Computed values

Calculations on BeTiIrAl [F-43m] with PET-OMat-S (machine-learned potential) (remark: without LO-TO splitting) yield a highest optical phonon frequency at Γ of 378 cm^-1.

Calculations on Ta4WC4 [I4/m] with OFR2 (remark: doubtful: it includes the strain energy of another functional's geometry) yield a ΔH_f of -0.60 eV/atom.

Calculations on Ag8In3Sb [R3m] with r²SCAN (remark: doubtful: the k-mesh, or the interpolation on it, may be too coarse) yield a lattice parameter a of 5.549 Å and a unit-cell edge length c of 27.29 Å.

With optB88-vdW, we obtain for Ir8Li3HgGe4 [I4/mmm] (remark: doubtful) a density of electronic states g(E) within roughly 0.4 eV on either side of the Fermi level of 0.265 states/eV per atom.

With PBEsol+SOC, we obtain for Mn3Sn [Fm-3m] (-4.5% uniaxial strain along [001]) (remark: not the ground state; doubtful) a density of electronic states g(E) within roughly 0.2 eV on either side of the Fermi level of 0.716 states/eV per atom, a largest atomic spin magnetic moment of 2.916 μB and a maximum magnitude of the site-projected orbital moment of 0.023 μB. In experiments on unstrained Mn3Sn (hexagonal, AB-stacked breathing kagome, P63/mmc), the ordered moment is 3 μB (for Mn, neutron diffraction).

With PET-MAD-S 1.6 (machine-learned potential), we obtain for In2Ga2Al3P7 [R3m] a bulk modulus B of 75 GPa.

With r²SCAN, we obtain for Ti2GaSi [P6_3/mmc] a ΔH_f of -0.33 eV/atom.

With TPSS, we obtain for W [Fm-3m] a density of electronic states g(E) within roughly 0.2 eV on either side of the Fermi level of 1.308 states/eV per atom and an average v_F of 4.723 10⁵ m/s.

With HSE06+D3(BJ), we obtain for IFCl2 [P-1] (remark: without LO-TO splitting) a highest optical phonon frequency at Γ of 542 cm^-1.

With rev-vdW-DF2, we obtain for InCoI3 [C2/m] a mean atomic volume of 36.8 Å³ per atom.

With MACE-MPA-0 (machine-learned potential), we obtain for NaNbSe2 [P-6m2] a ΔH_f of -1.01 eV/atom.

With GGA-PBEsol, we obtain for SrCoZnGa2 [P4/mmm] a mean atomic volume of 19.2 Å³ per atom.

With WC, we obtain for RuNiSi [P4/nmm] a density of electronic states g(E) within roughly 0.2 eV on either side of the Fermi level of 1.100 states/eV per atom, a spin polarisation in the vicinity of the Fermi level of -24.02 % and a largest atomic spin magnetic moment of 0.628 μB.

Calculations on Bi4Sb2Se9 [Cm] with PET-OMat-S+D3(BJ) (machine-learned potential) yield a bulk modulus B of 38 GPa.

Calculations on MnIr3O8 [R-3m] (+2% uniaxial strain along [11-20]) with MS-B86bl yield a magnetization M of 0.18 μB/atom.

Calculations on TaSe5 [Cmcm] with rVV10 yield a ΔH_f of -0.32 eV/atom.